Relaxed structures from a DFT study of interstitial Ar in BeO (P63mc)

They can include metastable forms and reference structures, such as a clean host or a free molecule. Learned potentials proposed many of the starting structures, and made any amorphous part.

A periodic cell (ArBe112O112, charge +3, net moment 1 μB), relaxed in r2SCAN:
225
Lattice="-1.3454 11.6517 -4.3705 -9.4179 6.991 4.3705 9.4179 -2.3303 8.741" pbc="T T T"
Ar -2.573 10.944 -2.966
O -1.317 8.53 -2.71
O 0.067 10.865 -2.721
O -4.033 13.237 -2.707
Be -0.912 9.874 -2.032
Be -2.667 12.914 -2.029
O -3.5 10.387 -0.868
O 0.002 3.119 -0.538
O -1.345 5.437 -0.535
O -2.72 7.773 -0.519
O -0.003 7.762 -0.535
O -4.636 9.757 -0.485
O -1.221 10.096 -0.51
O 1.384 10.096 -0.54
O -5.388 12.4 -0.518
O -2.63 12.531 -0.507
O -6.725 14.757 -0.534
Be 0.011 1.58 -0.038
Be -1.346 3.887 -0.004
Be -2.681 6.169 0.007
Be 0.005 6.204 0.008
Be 1.357 8.537 0.006
Be 0.118 10.906 0.046
Be -6.761 13.233 0.006
Be -8.069 15.532 -0.005
Be -4.103 8.224 0.133
Be -1.336 8.504 0.051
Be -5.688 10.976 0.134
Be -2.402 11.038 0.105
Be -4.064 13.233 0.054
O -4.05 3.893 1.65
O 1.366 3.912 1.647
O 2.692 6.222 1.649
O 1.337 8.545 1.649
O 4.013 8.551 1.629
O -2.68 10.878 1.636
O 2.693 10.875 1.65
O -9.417 13.187 1.647
O -6.73 13.204 1.649
O 0.026 1.616 1.651
O -1.345 3.891 1.657
O -5.384 6.199 1.656
O -2.692 6.211 1.652
O 0 6.216 1.653
O -6.737 8.538 1.653
O -4.048 8.508 1.677
O -1.352 8.539 1.663
O -8.086 10.879 1.655
O -5.418 10.882 1.679
O 0.012 10.875 1.662
O -4.041 13.204 1.668
O -1.334 13.211 1.666
O -8.066 15.531 1.655
O -5.377 15.531 1.656
Be 1.382 0.797 2.198
Be 2.702 3.113 2.183
Be -2.726 3.178 2.188
Be 0.049 3.195 2.183
Be -4.037 5.438 2.196
Be -1.341 5.448 2.195
Be 4.022 5.42 2.172
Be 1.355 5.458 2.188
Be -5.414 7.746 2.222
Be -2.679 7.748 2.223
Be 0.004 7.762 2.196
Be 2.671 7.767 2.176
Be -6.762 10.081 2.222
Be -4.048 10.09 2.192
Be -1.323 10.082 2.216
Be 1.359 10.093 2.196
Be 4.03 10.107 2.168
Be -8.073 12.425 2.194
Be -5.394 12.445 2.219
Be -2.69 12.447 2.21
Be 0.014 12.425 2.203
Be -9.376 14.691 2.185
Be -6.717 14.755 2.189
Be -4.035 14.769 2.197
Be -7.971 17.088 2.179
Be 6.734 8.548 3.513
O 1.366 0.787 3.845
O 4.043 0.779 3.833
O -2.695 3.107 3.839
O 0.018 3.14 3.836
O 2.693 3.111 3.832
O 5.382 3.111 3.833
O -6.716 5.431 3.831
O -4.031 5.435 3.838
O -1.346 5.439 3.84
O 1.349 5.449 3.84
O 4.031 5.433 3.828
O -8.082 7.762 3.834
O -5.391 7.762 3.844
O -2.694 7.763 3.845
O -0.007 7.766 3.836
O 2.683 7.77 3.83
O 5.356 7.753 3.756
O -6.735 10.09 3.844
O -4.039 10.094 3.82
O -1.347 10.092 3.837
O 1.349 10.094 3.838
O 4.045 10.098 3.833
O -8.072 12.432 3.836
O -5.388 12.427 3.841
O -2.694 12.417 3.829
O -0.001 12.412 3.835
O -6.728 14.756 3.831
O -4.035 14.757 3.854
Be -8.044 6.209 4.332
Be 5.376 6.192 4.312
Be 4.015 8.551 4.316
Be 4.067 -0.769 4.372
Be 0.089 1.637 4.419
Be 2.721 1.567 4.373
Be 5.381 1.558 4.365
Be -4.041 3.893 4.381
Be -1.344 3.901 4.382
Be 1.367 3.909 4.376
Be 4.037 3.873 4.355
Be -5.367 6.211 4.37
Be -2.688 6.213 4.38
Be -0.004 6.217 4.373
Be 2.687 6.217 4.357
Be -6.727 8.543 4.381
Be -4.038 8.541 4.375
Be -1.35 8.54 4.377
Be 1.328 8.545 4.359
Be -8.067 10.887 4.371
Be -5.384 10.87 4.372
Be -2.694 10.864 4.372
Be -0.001 10.863 4.374
Be 2.687 10.872 4.369
Be -6.73 13.207 4.373
Be -4.04 13.189 4.359
Be -1.346 13.18 4.354
Be 1.337 13.172 4.373
Be -5.394 15.542 4.353
Be -2.698 15.532 4.356
O 6.708 -0.755 5.993
O 2.691 1.541 6.019
O 5.377 1.556 6.019
O 4.023 3.849 6.01
O -1.345 3.88 6.029
O 1.344 3.88 6.026
O 6.724 3.888 6.026
O -5.347 6.219 6.015
O -2.682 6.213 6.025
O -0.006 6.212 6.025
O 2.688 6.212 6.032
O 5.351 6.167 6.003
O -6.723 8.546 6.024
O -4.038 8.549 6.016
O -1.359 8.546 6.017
O 1.308 8.548 6.012
O 3.984 8.541 6.006
O -5.38 10.87 6.016
O -2.694 10.87 6.016
O -0.002 10.865 6.021
O 2.694 10.868 6.028
O -4.044 13.182 6
O -1.339 13.174 5.993
O 1.342 13.192 6.022
O -2.692 15.534 6.113
Be 6.713 0.795 6.547
Be 2.679 3.077 6.549
Be 3.975 5.339 6.541
Be -2.698 7.772 6.549
Be -0.037 7.768 6.546
Be 2.575 7.763 6.543
Be -2.691 12.411 6.537
Be 0.006 12.403 6.548
Be -4.136 14.701 6.471
Be -1.246 14.691 6.465
Be 4.037 0.773 6.555
Be -0.002 3.117 6.569
Be 5.378 3.092 6.551
Be 8.068 3.099 6.553
Be -4.014 5.438 6.552
Be -1.349 5.437 6.556
Be 1.322 5.427 6.55
Be 6.729 5.413 6.561
Be 4.948 7.514 6.576
Be -5.366 7.775 6.554
Be -4.035 10.095 6.552
Be -1.353 10.093 6.552
Be 1.331 10.099 6.552
Be 4.019 10.111 6.563
Be 2.684 12.427 6.556
O 8.074 -1.505 8.105
O -1.303 14.734 8.104
O 4.035 0.767 8.208
O 6.725 0.781 8.206
O -0.015 3.1 8.225
O 2.671 3.067 8.199
O 5.377 3.094 8.209
O 3.965 5.328 8.212
O -4.031 5.436 8.196
O -1.355 5.426 8.222
O 1.317 5.419 8.198
O -2.703 7.771 8.197
O -0.043 7.768 8.198
O 2.562 7.76 8.213
O -1.355 10.101 8.205
O 1.333 10.099 8.208
O -2.687 12.434 8.2
O 0.003 12.422 8.204
Be 6.724 -0.761 8.704
Be 5.375 1.541 8.736
Be 1.341 3.868 8.722
Be -2.705 6.225 8.718
Be -0.015 6.217 8.719
Be -1.379 8.55 8.736
Be -2.695 10.87 8.735
Be -0.015 10.872 8.734
Be -1.334 13.193 8.701
Be 4.002 3.78 8.759
Be 2.616 6.171 8.761
Be 1.239 8.563 8.758
O 1.369 3.882 10.365
O 0.012 6.234 10.364
O -1.356 8.546 10.389
Be -1.351 5.558 10.836
Be 2.703 3.088 10.925
Be 1.338 5.432 10.918
Be -0.009 7.786 10.925

A periodic cell (ArBe112O112), relaxed in r2SCAN:
225
Lattice="-1.3454 11.6517 -4.3705 -9.4179 6.991 4.3705 9.4179 -2.3303 8.741" pbc="T T T"
O -1.35 8.564 -2.699
O -2.678 10.878 -2.708
O 0.005 10.875 -2.702
O -4.028 13.218 -2.71
Be -1.337 10.11 -2.167
Be -2.695 12.43 -2.157
O -1.332 5.442 -0.506
O -2.685 7.774 -0.525
O -0.015 7.817 -0.508
O -4.023 10.1 -0.532
O -1.348 10.118 -0.517
O 1.35 10.114 -0.516
O -5.425 12.423 -0.542
O -2.711 12.432 -0.514
O -6.668 14.885 -0.519
O -0.163 3.016 -0.348
O 1.348 5.636 -0.332
Be -2.683 6.218 0.007
Be -4.029 8.538 0.004
Be -1.35 8.57 0.012
Be 1.349 8.563 0.016
Be -5.382 10.856 -0.025
Be -2.694 10.886 0.011
Be 0.003 10.882 0.017
Be -4.061 13.201 0.012
Be -1.354 13.207 0.007
Be -6.741 13.335 -0.029
Be -8.07 15.586 0.007
Be -0.03 1.515 0.082
Be -1.396 3.886 0.077
Be -0.025 6.279 0.082
O -0.001 1.525 1.713
O -4.032 3.908 1.654
O -1.371 3.903 1.707
O 1.349 3.882 1.656
O -5.382 6.222 1.657
O -2.698 6.231 1.655
O -0.029 6.243 1.714
O 2.728 6.241 1.713
O -6.731 8.578 1.657
O -4.046 8.555 1.654
O -1.351 8.56 1.666
O 1.351 8.552 1.675
O 4.05 8.558 1.665
O -5.428 10.864 1.657
O -2.705 10.882 1.654
O 0.004 10.879 1.664
O 2.697 10.879 1.661
O -9.391 13.231 1.687
O -6.747 13.229 1.688
O -4.059 13.195 1.661
O -1.355 13.2 1.655
O -8.068 15.555 1.667
O -5.368 15.553 1.675
Be 1.346 0.767 2.227
Be -2.699 3.118 2.211
Be 0.007 3.112 2.179
Be 2.691 3.111 2.179
Be -1.366 5.448 2.21
Be 1.349 5.428 2.158
Be 4.065 5.445 2.21
Be -4.033 5.454 2.196
Be -5.383 7.773 2.199
Be -2.701 7.778 2.183
Be -0.004 7.787 2.204
Be 2.704 7.785 2.206
Be -4.048 10.108 2.193
Be -1.354 10.114 2.178
Be 1.35 10.106 2.191
Be 4.053 10.113 2.178
Be -5.413 12.429 2.203
Be -2.703 12.431 2.19
Be 0 12.438 2.181
Be -4.045 14.747 2.197
Be -9.417 14.784 2.206
Be -6.721 14.781 2.208
Be -8.066 17.099 2.201
Be -6.687 10.072 2.414
Be -8.07 12.523 2.445
O -8.07 10.879 2.625
O 0 3.104 3.845
O 2.703 3.105 3.844
O -1.36 5.435 3.844
O 1.351 5.421 3.811
O 4.061 5.43 3.843
O -6.725 5.476 3.845
O -4.013 5.468 3.848
O -5.363 7.75 3.849
O -2.692 7.777 3.827
O 5.393 7.758 3.828
O -4.001 10.107 3.846
O -1.345 10.116 3.814
O 4.05 10.109 3.815
O -2.689 12.436 3.84
O 0.001 12.445 3.824
O -4.038 14.751 3.848
O 1.345 0.777 3.868
O 4.048 0.78 3.859
O -2.695 3.104 3.856
O 5.412 3.105 3.853
O -8.072 7.789 3.862
O 0.006 7.781 3.868
O 2.694 7.78 3.869
O 1.352 10.098 3.853
O -5.389 12.427 3.866
O -6.706 14.806 3.864
O -6.56 10.005 4.023
Be 0.003 6.176 4.316
Be 2.699 6.174 4.315
Be -1.373 8.574 4.327
Be 4.076 8.566 4.327
Be -8.07 10.871 4.263
Be -0.013 10.898 4.339
Be 2.717 10.898 4.34
Be 4.041 -0.768 4.384
Be 2.696 1.556 4.376
Be 5.392 1.556 4.385
Be -4.006 3.932 4.394
Be -1.346 3.872 4.37
Be 1.351 3.867 4.355
Be 4.054 3.871 4.369
Be -8.072 6.236 4.384
Be -5.367 6.22 4.383
Be -2.686 6.232 4.375
Be 5.393 6.209 4.374
Be -4.038 8.553 4.374
Be 1.35 8.553 4.359
Be 6.724 8.551 4.377
Be -5.326 10.874 4.447
Be -2.68 10.887 4.373
Be -4.037 13.203 4.377
Be -1.346 13.213 4.37
Be -2.696 15.515 4.376
Be -5.369 15.555 4.382
Be -6.695 8.504 4.452
Be -6.696 13.268 4.452
O -0.008 6.139 5.942
O 2.712 6.136 5.941
O 6.745 -0.764 6.022
O 2.697 1.553 6.024
O 5.402 1.552 6.027
O -1.353 3.859 6.024
O 1.35 3.858 6.015
O 4.058 3.859 6.021
O 6.753 3.881 6.031
O -5.371 6.216 6.039
O -2.683 6.223 6.032
O 5.388 6.21 6.03
O -4.048 8.552 6.03
O -1.406 8.57 5.96
O 4.108 8.564 5.959
O -2.685 10.889 6.03
O -0.042 10.918 5.952
O 2.743 10.915 5.953
O -4.021 13.215 6.026
O -1.349 13.233 6.018
O 1.345 13.221 6.027
O -2.684 15.548 6.022
O -6.726 8.515 6.083
O 1.351 8.519 6.118
O -5.348 10.892 6.077
Be 2.915 7.648 6.369
Be -0.213 7.651 6.369
Be -1.362 5.393 6.549
Be 1.351 5.391 6.514
Be 4.064 5.39 6.55
Be -1.339 10.122 6.541
Be 4.042 10.119 6.541
Be 1.35 10.315 6.496
Be 4.044 0.786 6.554
Be 6.747 0.786 6.564
Be -0.002 3.093 6.556
Be 2.702 3.095 6.556
Be 5.406 3.099 6.561
Be 8.11 3.113 6.573
Be -4.032 5.445 6.574
Be 6.743 5.437 6.567
Be -5.38 7.765 6.585
Be -2.727 7.776 6.557
Be 5.427 7.767 6.558
Be -4.021 10.105 6.58
Be -2.681 12.443 6.562
Be -0.012 12.47 6.567
Be 2.705 12.47 6.569
Be -4.021 14.763 6.554
Be -1.344 14.781 6.565
Be 1.351 8.054 7.626
O -0.149 7.581 7.954
O 2.851 7.576 7.952
O 1.348 10.64 7.967
O 8.056 -1.572 8.218
O 4.032 0.794 8.195
O 6.699 0.785 8.215
O 0.005 3.108 8.207
O 2.694 3.106 8.209
O 5.395 3.104 8.21
O -1.363 5.391 8.205
O 1.35 5.429 8.185
O 4.065 5.388 8.207
O -4.027 5.454 8.222
O -2.693 7.775 8.209
O -1.296 10.097 8.198
O -2.683 12.433 8.216
O -0.055 12.555 8.22
O -1.355 14.798 8.215
Be 6.733 -0.764 8.746
Be 2.69 1.558 8.742
Be 5.377 1.56 8.746
Be 1.35 3.877 8.743
Be 4.052 3.862 8.749
Be -2.685 6.216 8.745
Be -0.034 6.155 8.729
Be 2.735 6.152 8.729
Be -1.335 8.531 8.718
Be 0.02 11.005 8.712
Be -2.66 10.875 8.75
Be -1.367 13.26 8.76
Ar 1.353 8.813 9.285
O 1.348 3.905 10.395
O 0.011 6.25 10.399
O -1.292 8.539 10.399
Be 2.692 3.127 10.937
Be -1.338 5.445 10.938
Be 1.349 5.464 10.945
Be -0.034 7.745 11.154

A periodic cell (ArBe52O52, charge +2), relaxed in r2SCAN with forces of up to 0.33 eV/Å left:
105
Lattice="6.7271 6.991 0 -2.6908 9.3213 0 4.0363 2.3303 8.741" pbc="T T T"
Be 1.126 4.009 0.017
Be -0.047 6.248 0.028
Be 2.679 6.159 0.009
Be 5.388 6.198 0.016
Be -1.368 8.531 0.013
Be 1.376 8.455 0.006
Be 4.031 8.506 0.006
Be 2.726 10.821 0.002
Be 5.332 10.865 0.02
Be 4.085 13.18 0.03
Be 1.564 13.197 0.098
O 1.339 3.905 1.652
O 4.096 3.913 1.74
O -0.031 6.218 1.689
O 2.689 6.167 1.67
O 5.387 6.207 1.685
O -1.399 8.496 1.697
O 1.369 8.48 1.685
O 4.011 8.522 1.666
O 6.684 8.52 1.671
Ar -0.025 10.783 1.693
O 2.712 10.833 1.689
O 5.392 10.859 1.683
O 4.031 13.161 1.699
Be 1.3 5.481 2.209
Be 4.061 5.471 2.219
Be -0.016 7.741 2.23
Be 2.71 7.681 2.208
Be 5.313 7.767 2.195
Be 4.096 10.074 2.208
Be 6.719 10.081 2.223
Be 5.377 12.405 2.225
Be 3.996 14.668 2.222
Be 2.701 3.531 2.343
Be 2.713 12.393 2.263
Be 7.65 7.518 2.382
Be 1.738 9.831 2.379
O 1.33 5.413 3.848
O 4.003 5.422 3.84
O 5.363 7.769 3.826
O 4.026 10.078 3.849
O 2.68 3.112 3.862
O -0.008 7.747 3.861
O 2.68 7.741 3.852
O 8.025 7.722 3.887
O 1.363 10.054 3.884
O 6.727 10.068 3.857
O 2.692 12.399 3.905
O 5.369 12.405 3.883
O 4.015 14.721 3.891
Be 5.318 6.226 4.337
Be 1.31 3.873 4.426
Be 4.04 3.887 4.416
Be 2.667 6.196 4.403
Be 1.336 8.488 4.436
Be 4.014 8.53 4.396
Be 6.688 8.532 4.434
Be 5.378 10.835 4.384
Be -0.014 10.851 4.418
Be 2.704 10.851 4.435
Be 4.037 13.161 4.403
Be 6.726 13.184 4.39
Be 5.392 15.487 4.42
O 5.256 6.263 5.916
O 4.006 3.877 6.04
O 2.652 6.204 6.038
O 9.403 8.518 6.04
O 3.999 8.552 6.031
O 2.668 10.85 6.048
O 5.382 10.807 6.016
O 6.744 13.181 6.027
O 5.384 15.501 6.03
O 1.331 8.522 6.051
O 6.71 8.501 6.057
O 8.055 10.847 6.05
O 4.038 13.173 6.16
Be 6.628 5.537 6.327
Be 5.507 12.315 6.493
Be 2.587 12.372 6.535
Be 2.663 3.08 6.583
Be 3.981 5.443 6.56
Be 8.06 7.721 6.596
Be 2.675 7.755 6.583
Be 5.324 7.786 6.566
Be 6.729 10.042 6.587
Be 1.326 10.061 6.59
Be 4.017 10.078 6.582
Be 8.077 12.402 6.583
Be 6.736 14.725 6.594
O 6.267 5.786 7.811
Be 4.134 13.017 7.963
O 5.488 12.267 8.145
O 3.937 5.434 8.23
O 2.698 7.759 8.235
O 5.292 7.853 8.23
O 6.748 10.027 8.228
O 4.012 10.111 8.241
O 9.418 10.066 8.227
O 2.68 12.412 8.184
O 8.072 12.385 8.231
O 6.849 14.716 8.245
O 8.073 17.067 8.241
O 8.088 7.705 8.252
O 4.56 14.399 8.493
Be 4.016 3.887 8.736

A periodic cell (ArBe112O112, charge +3, net moment 1 μB), relaxed in r2SCAN:
225
Lattice="-1.3454 11.6517 -4.3705 -9.4179 6.991 4.3705 9.4179 -2.3303 8.741" pbc="T T T"
O -1.286 8.663 -2.722
O -2.686 10.9 -2.717
O 0.026 10.914 -2.723
O -4.04 13.204 -2.72
Be -1.302 10.191 -2.184
Be -2.682 12.444 -2.173
O 0.009 3.096 -0.525
O -1.258 5.42 -0.462
O -2.645 7.801 -0.545
O 0.004 7.765 -0.521
O -4.035 10.106 -0.529
O -1.335 10.133 -0.53
O 1.336 10.085 -0.539
O -5.386 12.434 -0.53
O -2.694 12.436 -0.53
O -6.736 14.756 -0.523
Be 0.018 1.541 0.009
Be 0.115 6.22 0.042
Be 1.362 8.543 0.005
Be -4.05 8.58 0.032
Be -1.275 8.632 0.025
Be 2.673 10.829 -0.009
Be -5.386 10.893 0.01
Be -2.689 10.898 0.013
Be 0.013 10.894 0.007
Be -6.731 13.205 0.009
Be -4.038 13.204 0.015
Be -1.348 13.207 0.007
Be -8.073 15.534 0.016
Be -5.384 15.529 0.01
Be -1.318 3.834 0.061
Be -2.263 6.447 0.169
O 2.692 6.211 1.648
O -6.722 8.55 1.647
O 4.029 8.534 1.645
O 2.664 10.823 1.646
O -5.384 15.533 1.647
O 0.005 1.559 1.655
O -4.039 3.848 1.67
O -1.346 3.872 1.676
O 1.346 3.886 1.651
O -5.409 6.232 1.672
O -2.66 6.231 1.661
O 0.013 6.212 1.669
O -4.032 8.546 1.658
O -1.342 8.549 1.656
O 1.338 8.528 1.651
O -8.071 10.871 1.659
O -5.378 10.875 1.654
O -2.691 10.875 1.658
O -0.004 10.872 1.655
O -9.443 13.192 1.675
O -6.725 13.203 1.651
O -4.035 13.203 1.656
O -1.346 13.202 1.654
O -8.072 15.529 1.656
Be 1.357 0.797 2.188
Be -2.666 3.085 2.238
Be 0.015 3.099 2.202
Be 2.679 3.104 2.17
Be -4.037 5.434 2.204
Be -1.309 5.415 2.234
Be 1.363 5.432 2.199
Be 4.039 5.459 2.155
Be -5.38 7.804 2.229
Be -2.688 7.803 2.229
Be 0.01 7.766 2.204
Be 2.688 7.763 2.183
Be -6.716 10.108 2.193
Be -4.034 10.115 2.195
Be -1.347 10.112 2.197
Be 1.324 10.068 2.183
Be 4.023 10.066 2.176
Be -8.033 12.425 2.188
Be -5.375 12.431 2.186
Be -2.692 12.431 2.187
Be -0.011 12.421 2.182
Be -9.404 14.78 2.195
Be -6.721 14.759 2.186
Be -4.039 14.759 2.18
Be -8.068 17.09 2.181
O 4.004 0.735 3.797
O 1.345 0.785 3.838
O -0.003 3.106 3.842
O 2.673 3.106 3.82
O -6.728 5.433 3.845
O -4.035 5.434 3.819
O -1.341 5.431 3.846
O 1.351 5.436 3.843
O 4.042 5.466 3.817
O -8.058 7.775 3.831
O -5.376 7.772 3.848
O -2.692 7.768 3.848
O -0.007 7.758 3.842
O 2.686 7.771 3.838
O 5.379 7.798 3.827
O -6.719 10.1 3.839
O -4.034 10.096 3.85
O -1.354 10.097 3.848
O 1.322 10.071 3.837
O 4.03 10.094 3.84
O -8.04 12.422 3.836
O -5.375 12.423 3.833
O -2.689 12.422 3.842
O 0.005 12.424 3.832
O -6.726 14.754 3.834
O -4.042 14.759 3.825
O -2.692 3.104 3.851
O 5.368 3.08 3.957
Be 5.377 1.343 4.257
Be 3.927 3.957 4.291
Be 5.375 6.274 4.321
Be -4.04 13.213 4.345
Be -1.341 13.205 4.348
Be 2.676 1.545 4.357
Be -1.345 3.878 4.385
Be 1.324 3.886 4.37
Be -8.058 6.236 4.373
Be -5.38 6.209 4.372
Be -2.687 6.205 4.375
Be 0.002 6.211 4.381
Be 2.677 6.236 4.367
Be -4.034 8.543 4.376
Be -1.34 8.541 4.373
Be 1.331 8.528 4.376
Be 4.028 8.544 4.368
Be -6.725 8.552 4.371
Be 6.74 8.551 4.365
Be 2.642 10.793 4.376
Be 5.417 10.793 4.374
Be -8.056 10.868 4.379
Be -5.38 10.88 4.363
Be -2.694 10.876 4.363
Be -0.008 10.869 4.367
Be -6.701 13.208 4.369
Be 1.322 13.188 4.39
Be -5.383 15.526 4.364
Be -2.706 15.525 4.359
O 6.709 4.456 5.642
Be 5.215 2.882 5.668
O 5.323 1.369 5.928
O 6.731 -0.825 6.016
O 2.694 1.546 6.022
O -1.346 3.879 6.019
O 1.345 3.882 6.02
O 4.027 3.873 5.959
O -5.377 6.203 6.008
O -2.689 6.204 6.012
O 0.003 6.211 6.025
O 2.698 6.214 6.021
O 5.374 6.279 6.021
O -4.036 8.54 6.038
O -1.342 8.539 6.019
O 1.341 8.543 6.026
O -6.724 8.555 6.013
O 4.027 8.56 6.023
O -5.378 10.874 6.037
O -0.004 10.875 6.019
O 2.68 10.869 6.025
O -4.048 13.224 5.988
O -1.326 13.219 5.988
O 1.345 13.203 6.029
O -2.688 15.525 6.01
O -2.706 10.875 6.066
O 6.727 3.26 6.214
Be 3.986 0.69 6.54
Be 6.725 0.685 6.54
Be -0.012 3.103 6.545
Be 2.659 3.096 6.54
Be -4.035 5.428 6.549
Be -1.342 5.426 6.55
Be 1.341 5.438 6.549
Be 4.031 5.456 6.537
Be -5.404 7.745 6.525
Be -2.673 7.743 6.527
Be -4.063 10.077 6.487
Be -1.323 10.079 6.523
Be -2.689 12.5 6.459
Be -4.041 14.772 6.537
Be -1.345 14.767 6.543
Be 6.791 5.772 6.614
Be 0.005 7.759 6.554
Be 2.684 7.779 6.553
Be 5.369 7.849 6.567
Be 1.334 10.09 6.565
Be 4.027 10.104 6.57
Be -0.009 12.425 6.551
Be 2.655 12.408 6.601
Be 8.298 2.925 6.693
O -2.683 12.551 8.08
O 8.091 -1.563 8.202
O 4.021 0.721 8.216
O 6.731 0.733 8.212
O -0.02 3.103 8.192
O 2.651 3.12 8.212
Ar 5.345 3.1 8.172
O -4.039 5.429 8.201
O -1.34 5.425 8.201
O 1.345 5.442 8.207
O 4.011 5.464 8.21
O -2.666 7.728 8.181
O -0.001 7.77 8.208
O 2.682 7.794 8.205
O -1.362 10.107 8.194
O 1.329 10.106 8.217
O -0.01 12.432 8.211
O -1.328 14.792 8.193
Be -2.678 10.99 8.354
Be 1.261 3.887 8.734
Be -2.68 6.163 8.73
Be -0.009 6.211 8.735
Be 2.645 6.29 8.74
Be -1.339 8.526 8.723
Be 1.336 8.559 8.744
Be -0.006 10.883 8.743
Be -1.311 13.271 8.708
Be 5.374 1.062 8.915
Be 3.613 4.126 8.918
O 1.351 3.885 10.382
O 0.011 6.189 10.388
O -1.315 8.458 10.406
Be -1.333 5.409 10.918
Be 1.353 5.431 10.93
Be 0.053 7.701 10.94
Be 2.66 3.085 10.967

A periodic cell (ArBe52O52, charge +3, net moment 1 μB), relaxed in HSE06 with forces of up to 0.11 eV/Å left:
105
Lattice="6.7271 6.991 0 -2.6908 9.3213 0 4.0363 2.3303 8.741" pbc="T T T"
Ar 5.523 6.295 1.391
O 4.031 3.848 1.612
O 1.394 3.923 1.641
O -0.006 6.238 1.627
O 2.667 6.242 1.608
O -1.262 8.544 1.632
O 1.409 8.564 1.634
O 4.072 8.594 1.641
O 6.785 8.616 1.631
O 0.02 10.856 1.631
O 2.705 10.909 1.636
O 5.413 10.88 1.626
O 4.075 13.207 1.637
Be 3.618 5.197 2.142
Be 2.673 3.03 2.158
Be 1.281 5.472 2.156
Be 0.106 7.789 2.153
Be 2.726 7.802 2.167
Be -1.301 10.104 2.174
Be 1.377 10.11 2.163
Be 4.029 10.168 2.155
Be 6.788 10.175 2.153
Be 2.713 12.433 2.163
Be 5.414 12.391 2.158
Be 5.433 8.256 2.313
Be 4.476 14.55 2.315
O 4.602 5.727 3.502
O 2.656 3.022 3.843
O 3.49 5.144 3.824
O 1.259 5.46 3.818
O 0.053 7.777 3.809
O 2.728 7.754 3.824
O 8.097 7.764 3.841
O 5.463 7.876 3.835
O 1.369 10.108 3.835
O 4.058 10.103 3.805
O 6.742 10.135 3.802
O 2.688 12.449 3.817
O 5.364 12.438 3.811
O 4.17 14.767 3.84
Be 1.378 8.566 4.342
Be 2.738 10.864 4.341
Be 1.312 3.902 4.36
Be 4.045 8.577 4.397
Be 6.806 8.635 4.381
Be 0.009 10.822 4.368
Be 5.39 10.893 4.36
Be 4.049 13.187 4.399
Be 6.669 13.222 4.37
Be 5.499 15.55 4.385
Be 4.011 3.576 4.461
Be 2.405 6.346 4.488
Be 5.715 6.408 4.465
O 4.07 3.891 5.993
O 2.687 6.239 6.027
O 5.426 6.247 5.992
O 1.379 8.535 5.974
O 4.056 8.561 6.012
O 6.744 8.577 5.995
O 2.742 10.893 5.973
O 5.409 10.895 5.998
O 8.077 10.917 5.982
O 4.05 13.213 6.013
O 6.732 13.226 6.006
O 5.409 15.534 5.998
O 9.441 8.553 6.104
Be 2.689 3.232 6.492
Be 4.063 5.468 6.531
Be 8.008 7.731 6.491
Be 1.476 10.052 6.466
Be 4.084 10.12 6.54
Be 6.741 10.135 6.54
Be 6.759 14.763 6.543
Be 2.721 7.79 6.564
Be 5.392 7.81 6.557
Be 2.734 12.428 6.557
Be 5.401 12.439 6.552
Be 8.057 12.454 6.57
Be 4.069 14.744 6.559
Be 9.456 8.558 7.89
O 8.072 7.768 8.12
O 9.441 10.161 8.098
O 8.144 17.079 8.089
O 6.748 5.441 8.184
O 4.072 5.464 8.166
O 2.718 7.783 8.19
O 5.403 7.788 8.181
O 4.08 10.116 8.183
O 6.766 10.12 8.182
O 2.71 12.432 8.19
O 5.408 12.444 8.191
O 8.089 12.451 8.195
O 6.757 14.781 8.185
Be 4.076 3.921 8.683
Be 5.414 6.237 8.706
Be 4.056 8.566 8.71
Be 6.734 8.576 8.669
Be 2.744 10.881 8.687
Be 5.419 10.898 8.715
Be 8.094 10.909 8.697
Be 4.063 13.204 8.716
Be 6.743 13.225 8.72
Be 9.443 13.222 8.707
Be 5.403 15.526 8.669
Be 8.106 15.542 8.691
